Computed values

Calculations on NiMoTiHf [No. 99] with DFT-r2SCAN (remark: metallic, and in good metals electrons carry most of the heat) yield an electronic thermal conductivity from the Wiedemann–Franz law at 300 K of 27 W m-1 K-1, a B/G ratio of 3.08, a P-wave velocity VP of 4.85 km/s, a sound velocity vT (shear mode) of 2.31 km/s, a Debye sound velocity vD of 2.60 km/s, a Debye temperature TD of 308 K and a κL,min of 0.84 W m-1 K-1.

With DFT-r2SCAN, we obtain for PtBaGe3 [No. 107] (remark: metallic, and in good metals electrons carry most of the heat) an electronic thermal conductivity from the Wiedemann–Franz law at 300 K of 35 W m-1 K-1, a B/G ratio of 1.84, a P-wave velocity VP of 4.14 km/s, a sound velocity vT (shear mode) of 2.32 km/s, a Debye sound velocity vD of 2.59 km/s, a Debye temperature TD of 276 K and a κL,min of 0.63 W m-1 K-1.

Calculations on CaSb2 [No. 11] with r²SCAN+rVV10 (remark: metallic, and in good metals electrons carry most of the heat) yield a Wiedemann–Franz estimate of the electron thermal conductivity in r2SCAN at 300 K of 4.4 W m-1 K-1, a B/G ratio of 1.69, a P-wave velocity VP of 3.51 km/s, a sound velocity vT (shear mode) of 2.02 km/s, a Debye sound velocity vD of 2.25 km/s, a Debye temperature TD of 218 K and a κL,min of 0.45 W m-1 K-1. Experiment gives CaSb2 (P21/m) a Debye temperature of 231.3 K (monoclinic, single crystal, calorimetric, specific heat).

Calculations on Ru7Ta [No. 187] with DFT-r2SCAN (remark: metallic, and in good metals electrons carry most of the heat) yield an electronic thermal conductivity from the Wiedemann–Franz law at 300 K of 31 W m-1 K-1, a B/G ratio of 1.93, a P-wave velocity VP of 6.34 km/s, a sound velocity vT (shear mode) of 3.51 km/s, a Debye sound velocity vD of 3.91 km/s, a Debye temperature TD of 483 K and a κL,min of 1.3 W m-1 K-1.

Calculations on InAuHo [No. 189] with DFT-r2SCAN (remark: metallic, and in good metals electrons carry most of the heat) yield an electronic thermal conductivity from the Wiedemann–Franz law at 300 K of 19 W m-1 K-1, a B/G ratio of 2.32, a P-wave velocity VP of 3.58 km/s, a sound velocity vT (shear mode) of 1.88 km/s, a Debye sound velocity vD of 2.10 km/s, a Debye temperature TD of 222 K and a κL,min of 0.51 W m-1 K-1.

Calculations on Ru6Nb7B8 [No. 175] with DFT-r2SCAN (remark: metallic, and in good metals electrons carry most of the heat) yield an electronic thermal conductivity from the Wiedemann–Franz law at 300 K of 9.6 W m-1 K-1, a B/G ratio of 1.71, a P-wave velocity VP of 7.55 km/s, a sound velocity vT (shear mode) of 4.33 km/s, a Debye sound velocity vD of 4.81 km/s, a Debye temperature TD of 631 K and a κL,min of 1.8 W m-1 K-1.

With DFT-r2SCAN, we obtain for GaPt2Mg4Ge [No. 187] (remark: metallic, and in good metals electrons carry most of the heat) a carrier thermal conductivity LσT at 300 K calculated with PBEsol of 75 W m-1 K-1, a B/G ratio of 1.67, a P-wave velocity VP of 4.90 km/s, a sound velocity vT (shear mode) of 2.83 km/s, a Debye sound velocity vD of 3.14 km/s, a Debye temperature TD of 359 K and a κL,min of 0.87 W m-1 K-1.

Calculations on MoTi2B2 [No. 127] with DFT-r2SCAN (remark: metallic, and in good metals electrons carry most of the heat) yield an electronic thermal conductivity from the Wiedemann–Franz law at 300 K of 55 W m-1 K-1, a B/G ratio of 1.40, a P-wave velocity VP of 8.49 km/s, a sound velocity vT (shear mode) of 5.13 km/s, a Debye sound velocity vD of 5.67 km/s, a Debye temperature TD of 749 K and a κL,min of 2.1 W m-1 K-1.

With DFT-r2SCAN, we obtain for ordered Mg0.25Zn0.75Au [No. 123] (remark: metallic, and in good metals electrons carry most of the heat) an electronic thermal conductivity from the Wiedemann–Franz law at 300 K of 69 W m-1 K-1, a B/G ratio of 4.92, a P-wave velocity VP of 3.44 km/s, a sound velocity vT (shear mode) of 1.38 km/s, a Debye sound velocity vD of 1.56 km/s, a Debye temperature TD of 184 K and a κL,min of 0.54 W m-1 K-1.

Calculations on AuMgSrSi2 [No. 119] with DFT-r2SCAN (remark: metallic, and in good metals electrons carry most of the heat) yield an electronic thermal conductivity from the Wiedemann–Franz law at 300 K of 54 W m-1 K-1, a B/G ratio of 1.43, a P-wave velocity VP of 4.93 km/s, a sound velocity vT (shear mode) of 2.96 km/s, a Debye sound velocity vD of 3.28 km/s, a Debye temperature TD of 357 K and a κL,min of 0.81 W m-1 K-1.

Calculations on C15 Ir2Y [No. 227] with DFT-r2SCAN (remark: metallic, and in good metals electrons carry most of the heat) yield an electronic thermal conductivity from the Wiedemann–Franz law at 300 K of 10 W m-1 K-1, a B/G ratio of 2.33, a P-wave velocity VP of 4.78 km/s, a sound velocity vT (shear mode) of 2.50 km/s, a Debye sound velocity vD of 2.80 km/s, a Debye temperature TD of 319 K and a κL,min of 0.80 W m-1 K-1.

With r²SCAN+rVV10, we obtain for SnAg3Te4 [No. 121] (remark: metallic, and in good metals electrons carry most of the heat) a Wiedemann-Franz electronic thermal conductivity κel at 300 K in PBEsol with spin-orbit coupling of 12 W m-1 K-1, a B/G ratio of 5.18, a P-wave velocity VP of 3.09 km/s, a sound velocity vT (shear mode) of 1.21 km/s, a Debye sound velocity vD of 1.37 km/s, a Debye temperature TD of 128 K and a κL,min of 0.30 W m-1 K-1.

With DFT-r2SCAN, we obtain for AlZn2BaGe [No. 107] (remark: metallic, and in good metals electrons carry most of the heat) a carrier thermal conductivity LσT at 300 K calculated with PBEsol of 28 W m-1 K-1, a B/G ratio of 1.47, a P-wave velocity VP of 4.39 km/s, a sound velocity vT (shear mode) of 2.62 km/s, a Debye sound velocity vD of 2.90 km/s, a Debye temperature TD of 309 K and a κL,min of 0.68 W m-1 K-1.

Calculations on GaAuHf4N2 [No. 187] with DFT-r2SCAN (remark: metallic, and in good metals electrons carry most of the heat) yield an electronic thermal conductivity from the Wiedemann–Franz law at 300 K of 24 W m-1 K-1, a B/G ratio of 1.78, a P-wave velocity VP of 4.84 km/s, a sound velocity vT (shear mode) of 2.75 km/s, a Debye sound velocity vD of 3.05 km/s, a Debye temperature TD of 364 K and a κL,min of 0.92 W m-1 K-1.

With DFT-r2SCAN, we obtain for Pd2Ca5 [No. 15] (remark: metallic, and in good metals electrons carry most of the heat) an electronic thermal conductivity from the Wiedemann–Franz law at 300 K of 27 W m-1 K-1, a B/G ratio of 2.14, a P-wave velocity VP of 4.00 km/s, a sound velocity vT (shear mode) of 2.14 km/s, a Debye sound velocity vD of 2.39 km/s, a Debye temperature TD of 229 K and a κL,min of 0.48 W m-1 K-1.

With DFT-r2SCAN, we obtain for CaGaN [P4/nmm] (remark: metallic, and in good metals electrons carry most of the heat) an electronic thermal conductivity from the Wiedemann–Franz law at 300 K of 52 W m-1 K-1, a B/G ratio of 1.47, a P-wave velocity VP of 6.08 km/s, a sound velocity vT (shear mode) of 3.63 km/s, a Debye sound velocity vD of 4.02 km/s, a Debye temperature TD of 476 K and a κL,min of 1.2 W m-1 K-1.